Computed values

CeTe3 (cerium tritelluride) (Cmcm, No. 63); LDA (remark: doubtful); net magnetic moment 0.2 μB per atom
Mn2SbPSe6 (R3, No. 146), two-dimensional (2D) nanosheet, 1-layer; PBEsol; net magnetic moment 0.8 μB per atom
V2CoNi3Sn2 (Pn-3m, No. 224); AM05; net magnetic moment 0.2 μB per atom
CeTe (cerium monotelluride), (110) thin film, ca. 8 Å thick, outermost cerium exchanged for bismuth; r2SCAN; net magnetic moment 0.1 μB per atom
NiCoAl(110) surface (F-43m, No. 216), film thickness 9.7 Å; PBE; net magnetic moment 0.4 μB per atom
L12 Fe3Pd (Pm-3m), (111) surface, 8.5 Å film; r2SCAN+rVV10; net magnetic moment 2.3 μB per atom
MnSb (manganese monoantimonide), (10-10) thin film, ca. 10 Å thick, outermost antimony exchanged for phosphorus; r2SCAN; net magnetic moment 1.8 μB per atom
ZrCrRu2 (P4/mmm); RPBE; net magnetic moment 0.6 μB per atom
VTaO4 (Cmmm, No. 65); PBE; net magnetic moment 0.3 μB per atom
1T-VTe2 (P-3m1), sheet, 3 layers; PBE+D3(BJ); net magnetic moment 0.2 μB per atom
Fe3Ni2 (C2/m), (110) surface, 7.5 Å film; PBEsol; net magnetic moment 1.9 μB per atom
MnIrBr6 (C2/c); vdW-DF-cx; net magnetic moment 0.5 μB per atom
CrSBr (chromium thiobromide) (Pmmn, No. 59); rev-vdW-DF2; net magnetic moment 1.0 μB per atom [measured: saturation moment per atom 0.9167 μB (orthorhombic layered van der Waals, single crystal, in a saturating field, magnetization)]
L12 VPt3(111) surface, film thickness 9.0 Å; PBE; net magnetic moment 0.2 μB per atom
CoAg, (11-20) thin film, ~8 Å thick ({110} of the parent cubic lattice), outermost Ag replaced by Ru; PBE; net magnetic moment 1.3 μB per atom
Fe4MnCo2Pt (P4/mmm, No. 123); PBE; net magnetic moment 2.1 μB per atom